{"compound": "Co7Si4", "space_group": "P-6m2", "system": "spins alternating (11-20) planes", "method": "LDA", "calculated energy gap [eV]": 0.00}
{"compound": "57R-SiC", "space_group": "R3m", "measured": "a = 3.079, c = 128.437 Å (51R(2)); SiC (alpha, wurtzite, P63mc): density = 3.21 g/cm³ (300 K)", "method": "GGA-PBE", "lattice parameter a [angstrom]": 3.095, "lattice constant c [angstrom]": 144.2, "ρ_calc [g/cc]": 3.172, "average distance from each atom to its closest neighbor [angstrom]": 1.895, "minimum nearest-neighbour distance for Si [angstrom]": 1.894}
{"compound": "CaAl2ZrO6", "space_group": "No. 155", "method": "HSE", "calculated smallest direct gap [eV]": 5.274}
{"compound": "Al3N2P", "space_group": "No. 156", "method": "GGA-PBEsol", "formation energy per atom [eV atom⁻¹]": -0.90}
{"compound": "CsYZr2O6", "space_group": "No. 123", "method": "PET-OMat-S (machine-learned potential)", "remark": "without LO-TO splitting", "highest Γ-point phonon frequency [cm-1]": 775}
{"compound": "In6Se5S", "system": "sheet, +2% biaxial strain in its plane", "method": "PBE0@PBE", "remark": "doubtful", "ionization potential [eV]": 6.66}
{"compound": "rh-indium oxide", "measured": "volume = 12.61 Å³/atom (diffraction)", "method": "LDA", "mean atomic volume [Å³ per atom]": 12.6}
{"compound": "LuPtCd2", "space_group": "No. 123", "method": "GGA-PBEsol", "density of states within about 0.2 eV of the Fermi energy [states/eV per atom]": 0.479, "average Fermi velocity [10⁵ m/s]": 6.506}
{"compound": "Al2AsP", "space_group": "No. 115", "system": "-0.5% uniaxial strain parallel to [110]", "method": "HSE", "calculated smallest direct gap [eV]": 2.233}
{"compound": "LaNdH6", "space_group": "No. 166", "method": "LDA", "lattice parameter a [angstrom]": 3.789, "lattice constant c [angstrom]": 18.57, "ρ_calc [g/cc]": 6.238, "average distance from each atom to its closest neighbor [angstrom]": 2.275, "shortest La–neighbor distance in the first coordination shell [angstrom]": 2.337, "longest center-to-vertex distance in the La coordination polyhedron [angstrom]": 2.364}
{"compound": "HfTiO4", "space_group": "P-3m1", "method": "HSEsol", "calculated smallest direct gap [eV]": 5.020}
{"compound": "SnSi4Ge5", "space_group": "Cm", "method": "GFN1-xTB (tight binding)", "mean atomic volume [Å³ per atom]": 23.9}
{"compound": "InGa2BP4", "space_group": "No. 156", "method": "GGA-PBE", "formation energy per atom [eV atom⁻¹]": -0.10}
{"compound": "Y2CdP2Br2", "space_group": "No. 160", "method": "r²SCAN", "remark": "doubtful", "m_h* (harmonic average over directions) [m₀]": 1.505}
{"compound": "Co2ZrV2", "space_group": "No. 139", "method": "r²SCAN", "density of states within about 0.2 eV of the Fermi energy [states/eV per atom]": 0.584}
{"compound": "La2BiAlO6", "space_group": "No. 187", "method": "RPBE", "mean atomic volume [Å³ per atom]": 16.7}
{"compound": "LaLuAl2O6", "space_group": "No. 123", "method": "r²SCAN", "mean atomic volume [Å³ per atom]": 10.3}
{"compound": "CrTaSe4", "space_group": "No. 65", "method": "GGA-PBE", "density of states within about 0.2 eV of the Fermi energy [states/eV per atom]": 0.417, "spin polarization P close to the Fermi level [%]": 55.83, "largest local spin magnetic moment μ_spin [μB]": 2.563}
{"compound": "L12 ScPt3", "space_group": "Pm-3m", "measured": "formation enthalpy = -380 kJ/mol", "method": "r²SCAN", "remark": "doubtful: it includes the strain energy of another functional's geometry", "formation energy per atom [eV atom⁻¹]": -1.12}
{"compound": "Au4AgIn2Sn", "space_group": "No. 25", "system": "-1.5% uniaxial strain parallel to [100]", "method": "PET-OMAD-S (machine-learned potential)", "mean atomic volume [Å³ per atom]": 19.7}
{"compound": "L21 MnNi2Al", "system": "+1.5% uniaxial strain parallel to [001]", "method": "SevenNet-0 (machine-learned potential)", "strain energy per atom [meV/atom]": 0.136, "uniaxial stress (+ tensile, − compressive) [GPa]": 0.227}
{"compound": "Rb3K3Au2O2", "space_group": "No. 115", "method": "SevenNet-l3i5 (machine-learned potential)", "remark": "without LO-TO splitting", "highest Γ-point phonon frequency [cm-1]": 255}
{"compound": "SrCu2O2", "space_group": "No. 141", "system": "(110)-plane biaxial strain: -1%", "method": "r²SCAN", "lattice strain Δd/d_0 of the (110) planes [%]": 1.397}
{"compound": "cadmium metastannate", "space_group": "No. 155", "method": "SevenNet-l3i5+D3(BJ) (machine-learned potential)", "lowest zone-center optical phonon frequency (negative if imaginary) [cm-1]": 73.50}
{"compound": "Co4AlGe", "space_group": "P-6m2", "system": "on the lattice of Co4InGe", "method": "GGA-PBE", "net magnetic moment μ [μB/atom]": 0.66}
{"compound": "SbPbPO6", "space_group": "P312", "method": "GGA-PBE", "ρ_calc [g/cc]": 6.292, "average distance from each atom to its closest neighbor [angstrom]": 1.874, "lattice parameter a [angstrom]": 5.028, "lattice constant c [angstrom]": 5.495, "average nearest-neighbor distance at the 6-coordinate P site [angstrom]": 1.755}
{"compound": "Zn2GaAl3O8", "space_group": "No. 8", "method": "MACE-MPA-0+D3(BJ) (machine-learned potential)", "G_H [GPa]": 73.16, "Young's modulus (Voigt–Reuss–Hill average) [GPa]": 194.9}
{"compound": "GeSi4C7", "space_group": "No. 174", "system": "shear strain of +2.25% between the [11-20] and [1-100] directions", "method": "HSE06@PBE", "calculated energy gap [eV]": 0.77}
{"compound": "CsCl-type rubidium iodide", "system": "(001)-plane biaxial strain: +1%", "measured": "unstrained RbI (Fm-3m): volume = 49.47 Å³/atom (diffraction)", "method": "r²SCAN", "mean atomic volume [Å³ per atom]": 44.1}
{"compound": "Sr5Al9", "space_group": "R-3m", "method": "vdW-DF2", "density of states within about 0.4 eV of the Fermi energy [states/eV per atom]": 0.450}
{"compound": "Fe", "space_group": "Fm-3m", "measured": "Fe (bcc, Im-3m): bulk modulus = 168.3 GPa", "method": "GGA-PBEsol", "remark": "doubtful", "compression modulus [GPa]": 314}
{"compound": "Pt4S3Se5", "space_group": "No. 156", "system": "(0001)-plane biaxial strain: +2.4%", "method": "rev-vdW-DF2", "density of states within about 0.4 eV of the Fermi energy [states/eV per atom]": 0.267, "strain energy per atom [meV/atom]": 12.46, "average in-plane normal stress (+ tensile, − compressive) [GPa]": 4.260}